## NaCuTe [P63/mmc]
r2SCAN+rVV10 results
cell volume per atom: 23 A^3/atom
lab value: NaCuTe (P4/nmm): volume = 22.73 Å³/atom (diffraction)

## Mn6Co5Ga [Cm]
r2SCAN meta-GGA results
magnetic moment per atom: 1.5 μ_B/atom

## HfZr3C2 [P-3m1]
r2SCAN meta-GGA results
elongation of the Wulff shape: 1
flatness of the equilibrium crystal shape: 1.555
mean surface energy of the equilibrium morphology: 1.90 J m⁻²
E_f of a 5 nm nanoparticle: -0.428 eV/atom

## Mg2Ga(10-10) [P-62c]
the study of adsorption in HSE06+D4 (starting from r2SCAN's structures) results
chlorine adsorption energy E_ads at the HSE06-D4 level: -2.309 eV

## CuCd2(PO4)2 [P21/c]
r2SCAN+U results
mass per unit volume: 5.10 g/cm^3
E_hull (compound itself excluded from the hull): 17 meV/atom

## Y2Cu2Ag(061) [Cmmm]
r2SCAN+rVV10 results
workfunction: 3.5 eV

## Fe6AlGe [P4/mmm]
r2SCAN meta-GGA results
magnetic moment per atom: 1.9 μ_B/atom

## SrNi4As2 [R-3m]
r2SCAN+rVV10 results
cell volume per atom: 15 A^3/atom

## CaNi2P2(116) [I4/mmm], treated as non-magnetic
r2SCAN meta-GGA results
workfunction: 3.6 eV

## wurtzite-derived Zn2PN3
HSE06 hybrid DFT results
HSE06 minimum same-k energy spacing from the lowest conduction band to the next near the conduction band minimum (up to 5 eV): 1.89 eV

## MnSn15Te16 [Im-3m]
r2SCAN+rVV10 results
cell volume per atom: 31 A^3/atom

## Hf7TiO16 [P2]
r2SCAN meta-GGA results
shear modulus μ: 81 GPa
E: 213 GPa

## nickel tellurite [Pnma]
r2SCAN+U results
computed Eg^dir: 2.93 eV
computed fundamental gap including spin–orbit effects: 2.86 eV

## LiAgSiF6 [P-31c]
r2SCAN+rVV10 results
cell volume per atom: 12 A^3/atom

## Li2PdSb [F-43m]
r2SCAN+rVV10 results
cell volume per atom: 16 A^3/atom

## YZr2Ru3 [P4/mmm]
r2SCAN meta-GGA results
shear modulus μ: 77 GPa
E: 199 GPa

## β-thorium disilicide
RPBE results
remark: +1.83 eV on another face
RPBE adsorption energy of H relative to that of Cl: 1.58 eV

## Sr22Nb10O47 [P1]
HSE06 hybrid DFT results
computed band-gap energy: 4.1 eV

## CsZn4P3 [P4/mmm]
r2SCAN meta-GGA results
remark: another defect is cheaper
E_form of the lowest-energy stoichiometric antisite pair: 4.46 eV

## Ag2BeSnTe4 [I-4]
DD-r2SCANH with spin-orbit coupling results
DD-r2SCANH minimum direct gap minus fundamental gap: 0.10 eV

## Na2Sn2Se3 [I213], start: r²SCAN
G0W0 from r2SCAN results
smallest direct energy gap from single-shot GW with r²SCAN orbitals and eigenvalues: 1.56 eV
Eg,dir − Eg (G0W0 on r2SCAN): 0.05 eV

## HfTi3Sb2 [I4mm]
r2SCAN meta-GGA results
bulk modulus B: 123 GPa

## Fe5SiB2(001) [I4/mcm]
r2SCAN meta-GGA results
ΔE_F* (r2SCAN): -1.506 eV

## CaBi6V4O20 [P-1]
r2SCAN+U results
bulk modulus B: 51 GPa

## AgAlSnSe4 [I-4]
HSE06 hybrid DFT results
computed Eg^dir: 2.10 eV
computed fundamental gap including spin–orbit effects: 1.99 eV
lab value: AgAlSnSe4 (tetragonal): band gap = 1.85 eV

## MgMnHf2O6(10-11) [R3]
r2SCAN+U results
remark: with the NH3 split
E_ads(NH3) on a metal or metalloid ion: -1.64 eV

## Tl2Hg3Te4 [C2/c]
HSE06 hybrid DFT results
computed Eg^dir: 1.31 eV
computed fundamental gap including spin–orbit effects: 1.12 eV
lab value: optical gap = 0.9 eV (at an unstated temperature)

## Zr5CuSn3 [P63/mcm]
r2SCAN meta-GGA results
mass per unit volume: 7.65 g/cm^3
E_hull (compound itself excluded from the hull): -16 meV/atom
cohesive energy (E_coh): 5.28 eV/atom
DOS at the Fermi level: 0.75 per eV per atom

## Ho5Ni2Bi [I4/mcm]
r2SCAN meta-GGA results
heat of formation: -0.5 eV/atom

## HfPdGe [Pnma]
r2SCAN meta-GGA results
magnetic moment per atom: 0.0 μ_B/atom

## tetragonal yttrium disilicide
r2SCAN, harmonic results
lowest zone-center optical phonon frequency from r2SCAN (imaginary modes shown as negative): 112 cm⁻¹
r2SCAN maximum zone-center phonon frequency without the nonanalytic correction: 427 cm⁻¹
DFT (r2SCAN) frequency of the lowest-lying period-doubling lattice mode (imaginary taken as negative): 49 cm⁻¹
r²SCAN minimum phonon frequency (negative if imaginary, otherwise set to 0): 0 cm⁻¹
phonon cutoff frequency from r2SCAN: 427 cm⁻¹
phonon DOS centroid (r2SCAN): 214 cm⁻¹

## ScGa7N8 [Cm], interstitial Co (Co(i))
the study of a defect (r2SCAN, against HSE06's band edges) results
ΔHf of the defect at EF = E_VBM + Eg/2 in its most favorable growth limit: 3.51 eV
interstitial formation energy at mid-gap (elemental reference): 3.41 eV